Calculated properties

Formula & Space group & Theory & Result & experiment \\
\hline
Sr$_3$B$_2$S$_6$ & C2/c & HSE06 & volume per atom 23.6 A^3/atom & volume 23.05 Å³/atom (diffraction) \\
La$_2$CuFeO$_6$ & R$\bar{3}$ & r2SCAN & formation energy from the elements -2.55 eV/atom & - \\